MgZn₅S₄Se₂ [P3m1, trigonal], at 3 GPa by DD-r²SCANH → calculated smallest direct gap 3.367 eV
CoPtAgCu [Pmm2] by DFT (r2SCAN) → Poisson's ratio from the Hill-averaged bulk and shear moduli 0.373, longitudinal sound velocity v_l (polycrystalline) 4.271 km/s, speed of sound (shear waves, polycrystal) 1.923 km/s, θ_D^el 267.4 K
tetragonal perovskite strontium hafnium oxide by hybrid DFT (HSE06) → calculated smallest direct gap 5.704 eV [observed: SrHfO3 (Pnma): band gap 6.1 eV (film, spectroscopic ellipsometry)]
Ba2In [P-62m] by WC → mean atomic volume 43.1 Å^3/atom